DFT results

When ZrAl4C4 (space group R3m) is calculated with r²SCAN, the bulk modulus is 183 GPa.

When hexagonal GaV2N (space group P63/mmc) is calculated with r²SCAN, the bulk modulus is 173 GPa.

When tetragonal Mn2BaSb2 (space group I4/mmm) is calculated with r²SCAN, the largest atomic moment is 4.15 μB, the magnetisation is 0.00 T and the lead of parallel spins over the best other order is -306.9 meV per magnetic atom. Experiment gives it an ordered moment of 3.83 μB (tetragonal ThCr2Si2-type, single crystal, for Mn, 6 K, single-crystal neutron diffraction).

We ran r²SCAN on monoclinic Cu4NaS4 (space group C2/m) and found that its volume is 18.6 Å³/atom.

When RbK2CrF6 (space group Fm-3m) is calculated with r²SCAN+U, the formation energy is -3.04 eV/atom.

We ran r²SCAN+U on monoclinic Co2O5P (space group C2/c) and found that its largest atomic moment is 2.93 μB, its magnetisation is 0.00 T and its lead of parallel spins over the best other order is -115.5 meV per magnetic atom.

We ran GGA-PBE on Ti2Sb (space group I4/mmm) and found that its bulk modulus is 111 GPa.

When tetragonal AlP3O9 (aluminium metaphosphate) (space group I-42d) is calculated with r²SCAN, the electronic permittivity by r2SCAN is 2.04.

We ran r²SCAN+U on rhombohedral MoHfMn2O6 (space group R3) and found that its magnetic moment is 0.20 μB/atom.

When LiSrMg3Bi3 (space group R3m) is calculated with HSEsol, the theoretical least direct gap is 1.09 eV and the density is 5.68 g/cm³.

We ran GGA-PBE on tetragonal BiTi6Sb (space group P-4m2) and found that its bulk modulus is 112 GPa.

When tetragonal FeCeSiH (space group P4/nmm) is calculated with r²SCAN, the magnetic moment is 0.00 μB/atom.

When trigonal In2Cd3S6 (space group P3m1) is calculated with r²SCAN+rVV10, the formation energy is -0.72 eV/atom.

When LaLuO2F2 (space group P21) is calculated with HSE, the theoretical band gap is 6.16 eV.

We ran r²SCAN on double perovskite InLiK2F6 and found that its bulk modulus is 51 GPa.

We ran r²SCAN+rVV10 on monoclinic Ag3KSe2 (space group C2/m) and found that its magnetic moment is 0.00 μB/atom.

When cubic PtBa (space group Fm-3m) is calculated with GGA-PBE, the formation energy is -0.65 eV/atom.

We ran r²SCAN on orthorhombic K3VO4 (tripotassium vanadate) (space group Fmm2) (non-spin-polarized) and found that its formation energy is -2.33 eV/atom.

When tetragonal LiBF4 (lithium fluoroborate) (space group I-4) is calculated with PBE0, the theoretical least direct gap is 11.03 eV and the density is 1.62 g/cm³. As measured, LiBF4 (P3121) has a density of 1.967 g/cm³.

When tetragonal FeK2Cl6 (space group I4/mmm) is calculated with GGA-PBE, the formation energy is -1.28 eV/atom.

We ran r²SCAN+rVV10 on monoclinic CuCl2 (cupric chloride) (space group C2/c) and found that its formation energy is -0.77 eV/atom. Measurements on CuCl2 (C2/m) find a formation enthalpy of -220.1 kJ/mol (298 K).

When tetragonal AuPtPd (space group P4mm) is calculated with GGA-PBE, the density is 16.99 g/cm³, the energy above competing phases is 10 meV/atom, the cohesive energy is 4.14 eV/atom and the states at Fermi level is 1.09 per eV per atom.

We ran PBEsol against the same structure on trigonal Ca(BH4)2 (calcium tetrahydroborate) (space group P3121) (compare: structure) and found that its energy in PBEsol above the lower structure in its try's report is 18 meV per atom.

When Ba2MgPoO6 (space group Fm-3m) is calculated with HSE, the theoretical band gap is 2.02 eV.